Computed values

Hf₃ZrO₈ (space group Cm, No. 8) was studied in DFT (r2SCAN), where its hole mass (harmonic mean over directions) equals 1.085 m_e and its energy relative to the Pm order equals -0.104 meV/atom. Within TASK, wurtzite MgSe (ε_[112̄0] = -0.75%, uniaxial) is found to have a hole mass (harmonic mean over directions) of 0.771 m_e. Within mTASK, wurtzite CdTe (space group P6₃mc, No. 186) (+2.4% shear, axes [112̄0] and [11̄00]) is found to have a hole mass (harmonic mean over directions) of 0.342 m_e. In experiments on unstrained CdTe (F-43m), the hole mass is 0.72 mₑ (of the heavy hole). CsRbLi2Br4 (space group Imm2) (+3.6% shear strain between [100] and [010]) was studied in DFT-PBEsol (remark: doubtful), where its hole mass (harmonic mean over directions) equals 1.130 m_e. Within r2SCAN+rVV10, AlB₂N₃ (space group C2/m, No. 12) (at a pressure of 1.5 GPa) (remark: doubtful) is found to have a hole mass (harmonic mean over directions) of 1.021 m_e. Within DFT (r2SCAN), Na₂MgHgF₆ (space group R3, No. 146) (R3 site ordering, fraction of unlike pairs = 77%) (remark: doubtful) is found to have a hole mass (harmonic mean over directions) of 5.551 m_e. Within DFT (r2SCAN), Zn2SSe (space group Cm) is found to have a hole mass (harmonic mean over directions) of 0.405 m_e. Within DFT (r2SCAN), Na₂Se₅ (space group C2/m, No. 12) is found to have a hole mass (harmonic mean over directions) of 0.417 m_e. Within LAK, Mn4Si7 (space group P-4c2) (-0.8% uniaxial strain along [001]) (remark: doubtful) is found to have a hole mass (harmonic mean over directions) of 2.426 m_e. Cs₂Rb₂HgSb₂ (space group R3̄m, No. 166) ((0001)-plane biaxial strain: +2%, cell clamped out of plane) was studied in DFT-PBEsol, where its hole mass (harmonic mean over directions) equals 1.145 m_e, its energy relative to the unstrained cell equals 2.971 meV/atom and its mean in-plane stress, positive in tension equals 0.463 GPa. argyrodite Li₆PO₅Cl was studied in DFT (LDA) (remark: doubtful), where its hole mass (harmonic mean over directions) equals 2.581 m_e. Within DFT (r2SCAN), CaHfO₃ (space group P6₃/mmc, No. 194) is found to have a hole mass (harmonic mean over directions) of 1.580 m_e. Cd₅ZnSSe₅ (space group P3m1, No. 156) was studied in DFT (r2SCAN), where its hole mass (harmonic mean over directions) equals 0.297 m_e. Within r2SCAN+D3(BJ), C₅H₁₁NO₂ (space group P2₁/c, No. 14) (at a pressure of 4 GPa) (remark: doubtful) is found to have a hole mass (harmonic mean over directions) of 3.252 m_e. Mg₂SiS₄ (space group P3̄m1, No. 164) (ε_[112̄0] = +1%, uniaxial) was studied in r2SCAN+D3(BJ), where its hole mass (harmonic mean over directions) equals 2.091 m_e. Pb₂OSe (space group P4/nmm, No. 129) was studied in DFT-PBEsol, where its hole mass (harmonic mean over directions) equals 0.694 m_e. CsH (space group Pm3̄m, No. 221) (under biaxial strain of +3% in the (111) plane) was studied in DFT-PBEsol, where its hole mass (harmonic mean over directions) equals 0.402 m_e, its energy relative to the unstrained cell equals 3.316 meV/atom and its mean in-plane stress, positive in tension equals 0.711 GPa. RbMg₄PAs₂ (space group P4/mmm, No. 123) was studied in DFT (r2SCAN), where its hole mass (harmonic mean over directions) equals 0.744 m_e, its shear modulus (Hill average) equals 18.03 GPa, its Young's modulus (Hill average) equals 45.22 GPa, its elastic constant C11 equals 91.34 GPa and its elastic constant C12 equals 14.06 GPa. Within BLYP, wolframite-type MgWO₄ (remark: doubtful) is found to have a hole mass (harmonic mean over directions) of 3.760 m_e. Within HSE06+D3(BJ), C4H5F2NO2 (space group P21/c) (at 1.5 GPa) (remark: doubtful) is found to have a hole mass (harmonic mean over directions) of 7.647 m_e. Within DFT (LDA), CSe2 (space group Pbcn) is found to have a hole mass (harmonic mean over directions) of 1.021 m_e. Sr2SnI6 (space group R-3m) was studied in HLE17, where its hole mass (harmonic mean over directions) equals 2.450 m_e. C2H4N2O2 (space group P21/c) was studied in DFT (LDA), where its hole mass (harmonic mean over directions) equals 2.594 m_e. Ga2Al3AsSb4 (space group Cm) (+2% uniaxial strain along [010]) was studied in mBJ, where its hole mass (harmonic mean over directions) equals 0.188 m_e.